Experiment gives unstrained TiO2 (rutile, P42/mnm) a highest zone-centre phonon of 826 cm⁻¹ (Raman). Calculations on orthorhombic TiO2 (titania) [Pnma] (+1.5% shear strain between [100] and [001]) with PET-OMat-S (machine-learned potential) (remark: without LO-TO splitting) yield an ω_max(Γ) of 977 cm^-1.